First-principles data

1. ordered InAs$_{0.625}$Sb$_{0.375}$ (R3m, rhombohedral): DFT-r2SCAN (remark: without LO-TO splitting) ω$_{max}$(Γ) 219 cm^-1
2. InGeSbS (P3m1, trigonal): PET-OMAD-S+D3(BJ) (machine-learned potential) (remark: without LO-TO splitting) ω$_{max}$(Γ) 267 cm^-1
3. Ba$_{2}$N$_{2}$Te (C2/m, monoclinic): DFT-r2SCAN (remark: without LO-TO splitting) ω$_{max}$(Γ) 1585 cm^-1
4. BaGeAs$_{2}$O$_{8}$ (C2/m, monoclinic), +1% biaxial strain in the (001) plane, other dimensions held: DFT-HSE06 (remark: without LO-TO splitting) ω$_{max}$(Γ) 954 cm^-1
5. B1 ZrC, +2% uniaxial strain along [111], other dimensions held: CHGNet 0.3.0 (machine-learned potential) (remark: without LO-TO splitting) ω$_{max}$(Γ) 247 cm^-1; vs lab value: unstrained ZrC (Fm-3m): zone-centre TO phonon = 13 THz, or 434 cm⁻¹ (zone-centre optical mode, TO and LO not distinguished)
6. ordered YSc$_{0.5}$Ga$_{0.5}$N$_{2}$ (Pmmm, orthorhombic), on the lattice of Y2ScInN4: vdW-DF3-opt2 (remark: without LO-TO splitting) ω$_{max}$(Γ) 589 cm^-1
7. PbSrBa$_{2}$Se$_{4}$ (P2/m, monoclinic), +2.25% biaxial strain in the (001) plane, other dimensions held: DFT-r2SCAN (remark: without LO-TO splitting) ω$_{max}$(Γ) 136 cm^-1
8. MgCa (Pm$\bar{3}$m, cubic), on the lattice of CaZn: BLYP (remark: without LO-TO splitting) ω$_{max}$(Γ) 253 cm^-1
9. TaLaPb$_{2}$O$_{6}$ (R$\bar{3}$, rhombohedral): DFT-PBEsol (remark: without LO-TO splitting) ω$_{max}$(Γ) 752 cm^-1
10. Al$_{2}$CuPt (I$\bar{4}$m2, tetragonal): DFT-PBEsol (remark: without LO-TO splitting) ω$_{max}$(Γ) 364 cm^-1
11. ordered In$_{0.5}$Ga$_{0.5}$S$_{0.75}$Se$_{0.25}$ (P3m1, trigonal), at 1.5 GPa: r2SCAN+D3(BJ) (remark: without LO-TO splitting) ω$_{max}$(Γ) 341 cm^-1
12. Ti$_{2}$HfC$_{3}$ (P3m1, trigonal): DFT-r2SCAN (remark: without LO-TO splitting) ω$_{max}$(Γ) 676 cm^-1
13. ordered Mg$_{0.25}$Hg$_{0.75}$Se$_{0.25}$S$_{0.25}$Te$_{0.5}$ (Pm, monoclinic): MACE-MPA-0 (machine-learned potential) (remark: without LO-TO splitting) ω$_{max}$(Γ) 267 cm^-1
14. NbAlSr$_{2}$O$_{6}$ (P4/mmm, tetragonal): DFT-PBEsol (remark: without LO-TO splitting) ω$_{max}$(Γ) 757 cm^-1
15. delafossite AgInO2 (R-3m), +2.4% uniaxial strain along [1-100], other dimensions held: PET-OMat-S (machine-learned potential) (remark: without LO-TO splitting) ω$_{max}$(Γ) 547 cm^-1; vs lab value: unstrained AgInO2 (3-layer polytype, R-3m): highest zone-centre phonon = 614 cm⁻¹ (powder, Raman)
16. Ca2RhAgGa (Imm2, no. 44): HISS (remark: without LO-TO splitting) ω$_{max}$(Γ) 237 cm^-1
17. chalcopyrite CuBSe$_{2}$, -3% uniaxial strain along [001]: DFT-PBEsol (remark: without LO-TO splitting) ω$_{max}$(Γ) 594 cm^-1
18. Ti3MnFe2 (P4/mmm), at 4 GPa: PET-OMat-S (machine-learned potential) (remark: without LO-TO splitting) ω$_{max}$(Γ) 370 cm^-1
19. InHgSc$_{2}$ (Fm$\bar{3}$m, cubic): BEEF-vdW (remark: without LO-TO splitting) ω$_{max}$(Γ) 176 cm^-1
20. PbRuTeO6 (P312), -2% biaxial strain in the (0001) plane: DFT-r2SCAN (remark: without LO-TO splitting) ω$_{max}$(Γ) 663 cm^-1
21. AlY$_{3}$Mg$_{2}$ (P$\bar{3}$m1, trigonal): DFT-PBEsol (remark: without LO-TO splitting) ω$_{max}$(Γ) 242 cm^-1
22. GeSn$_{2}$ (P3m1, trigonal), +3% uniaxial strain along [0001]: DFT-PBEsol (remark: without LO-TO splitting) ω$_{max}$(Γ) 213 cm^-1
23. MnPt5Fe2 (I4/mmm): DFT-PBEsol (remark: not the ground state; without LO-TO splitting) ω$_{max}$(Γ) 244 cm^-1
24. AuSbAs (P3m1, trigonal): DFT-PBEsol (remark: without LO-TO splitting) ω$_{max}$(Γ) 137 cm^-1